DFT results

| formula | symmetry | system | method | remark | result | measured |
|---|---|---|---|---|---|---|
| WSSe | #8 | ε<sub>biax</sub> = +0.8% in the (100) plane | PBE+D3(BJ) | - | V/N 19 A^3/atom | - |
| TiMoSi<sub>4</sub> | #38 | ε<sub>biax</sub> = +3% in the (001) plane | PBE | - | N(E) within ~0.2 eV of E<sub>F</sub> 0.707 states/eV per atom; strain energy E<sub>s</sub> 15.54 meV atom⁻¹; average in-plane stress (tensile positive) 5.510 GPa | - |
| BaTiO<sub>3</sub> | #38 | - | PBEsol | - | unit-cell parameter a 3.961 Å; b-axis length 5.684 Å; c-axis length 5.706 Å; theoretical density 6.028 g/cm3; mean NN distance 2.071 Å; min. O–1NN distance 1.867 Å | a = 3.99, b = 5.669, c = 5.682 Å (diffraction, on the paper's own axes); BaTiO3 (phase not stated): density = 5.9 g/cm³ (described as isotropic) |
| ordered MgSn<sub>0.5</sub>Si<sub>0.5</sub>O<sub>3</sub> | #146 | (10-10) in-plane biaxial strain of +2.25%, no out-of-plane cell relaxation | MACE-MPA-0+D3(BJ) (machine-learned potential) | - | strain energy E<sub>s</sub> 11.41 meV atom⁻¹; average in-plane stress (tensile positive) 7.555 GPa | - |
| ordered Hf<sub>0.5</sub>Ti<sub>0.5</sub>O<sub>3</sub> | - | two-dimensional crystal | PBEsol | - | formation energy -2.4 eV atom⁻¹ | - |
| dhcp Mg | - | starting from the P63/mmc structure | EAM (force field) | - | V/N 23 A^3/atom | - |
| MnFeSSe | - | two-dimensional crystal | PBEsol | doubtful | WF 4.5 eV | - |
| SnC | #160 | ε<sub>biax</sub> = +1.5% in the (0001) plane | HSE06 | - | calculated E<sub>g</sub> (direct) 1.278 eV | - |
| Tb<sub>3</sub>FeGaS<sub>7</sub> | #173 | - | PBE | - | formation energy -1.8 eV atom⁻¹ | - |
| NaLi<sub>2</sub>NiF<sub>6</sub> | #14 | - | PBE+U | - | V/N 11 A^3/atom | - |
| Mg<sub>5</sub>ZnO<sub>6</sub> | #157 | 10 GPa | PBEsol | - | V/N 10 A^3/atom | - |
| NiSi | #59 | uniaxial strain ∥ [010]: +1.2% | PBE | - | calculated electronic band gap 0.0 eV | unstrained NiSi (Pnma): band gap = 0 eV (metallic, no gap) |
| cubic SrTiO<sub>3</sub> | #221 | - | rSCAN | - | V/N 12 A^3/atom | volume = 11.91 Å³/atom (diffraction) |
| Hg<sub>3</sub>S<sub>2</sub>Te | #5 | ε<sub>biax</sub> = +3.6% in the (100) plane | PET-OMat-S+D3(BJ) (machine-learned potential) | - | V/N 27 A^3/atom | - |
| ordered W<sub>0.5</sub>Mo<sub>0.5</sub>Se<sub>1.5</sub>Te<sub>0.5</sub> | #156 | uniaxially strained by -2.25% along [11-20], zero transverse strain | GW (G₀W₀@PBE) | doubtful | calculated electronic band gap 1.0 eV | - |
| Hf<sub>2</sub>Zr<sub>3</sub>VN<sub>6</sub> | #5 | uniaxial strain ∥ [010]: +3% | PBEsol | - | N(E) within ~0.4 eV of E<sub>F</sub> 0.379 states/eV per atom; strain energy E<sub>s</sub> 9.917 meV atom⁻¹; uniaxial stress σ (positive in tension) 9.517 GPa | - |